Benchmark for K2GaAs2 (P21/c)

### Volume
| source | value | notes |
|---|---|---|
| r2SCAN+rVV10 | 30.82 Å³/atom | calculated |
| measured | 31.43 Å³/atom | diffraction |